Computed values

Calculations on Bi2GeTe4 (R3m) with r²SCAN+D4 yield a formation energy from the elements of -0.18 eV atom⁻¹. In the lab, Bi2GeTe4 (alloy, R-3m) shows a formation enthalpy of -114 kJ/mol, or -0.1688 eV/atom (quantitative DTA). Calculations on BiSc4Se3 (Pmmm) with DFT-PBEsol yield a formation energy from the elements of -1.40 eV atom⁻¹. Calculations on Al2O4Sn (Ama2) with HSEsol yield a formation energy from the elements of -2.59 eV atom⁻¹. With DFT-r2SCAN, we obtain for B2Pd7Sr3 (R-3m) a formation energy from the elements of -0.60 eV atom⁻¹. Calculations on TlBi3O4Cl2 (P4/mmm) with r²SCAN+rVV10 yield a formation energy from the elements of -1.38 eV atom⁻¹. With DFT-r2SCAN, we obtain for Fe3Pd8 (I4/mmm) a formation energy from the elements of -0.14 eV atom⁻¹. Calculations on Ba2O6TeZn (Fm-3m) with r²SCAN+rVV10 yield a formation energy from the elements of -2.29 eV atom⁻¹. With r²SCAN+rVV10, we obtain for Ca2Cd3Se5 (I-4m2) a formation energy from the elements of -1.21 eV atom⁻¹. With r²SCAN+U, we obtain for GaMoO6Sr2 (I4/m) a formation energy from the elements of -2.65 eV atom⁻¹. With DFT-r2SCAN, we obtain for NiIn7V8O32 (C2/m) a formation energy from the elements of -2.21 eV atom⁻¹. With DFT-r2SCAN, we obtain for CaLu2ZrN4 (Cmmm) a formation energy from the elements of -1.91 eV atom⁻¹. With r²SCAN+rVV10, we obtain for KPr2Te3 (P-3m1) a formation energy from the elements of -1.68 eV atom⁻¹. Calculations on Sn3SbTe6 (P21/m) with r²SCAN+rVV10 yield a formation energy from the elements of -0.15 eV atom⁻¹. With DFT-r2SCAN, we obtain for HHf3Sb3 (Cmcm) (no spin) a formation energy from the elements of -0.64 eV atom⁻¹. With DFT-r2SCAN, we obtain for Cs2PbO2 (P-1) a formation energy from the elements of -1.38 eV atom⁻¹. With DFT-HSE06, we obtain for Lu2Mo4O15 (P21/c) a formation energy from the elements of -2.42 eV atom⁻¹. Calculations on GeLi2N2 (P21/c) with DFT-r2SCAN yield a formation energy from the elements of -0.54 eV atom⁻¹. With DFT-r2SCAN, we obtain for MgPd6Sn (P4/mmm) a formation energy from the elements of -0.48 eV atom⁻¹. With DFT-r2SCAN, we obtain for Mo2Nb3Ta2 (I4/mmm) a formation energy from the elements of -0.10 eV atom⁻¹. Calculations on AgHf2 (I4/mmm) with DFT-PBEsol yield a formation energy from the elements of -0.13 eV atom⁻¹. With HSE06+D3, we obtain for GeSe2Sr (P21/c) a formation energy from the elements of -1.29 eV atom⁻¹. Calculations on CdZn3Te4 (I-42m) with DFT-r2SCAN yield a formation energy from the elements of -0.56 eV atom⁻¹. With HSEsol, we obtain for CdCsLuTe3 (Cmcm) a formation energy from the elements of -1.22 eV atom⁻¹. With r²SCAN+rVV10, we obtain for HIn4Sr9 (I4/m) a formation energy from the elements of -0.44 eV atom⁻¹.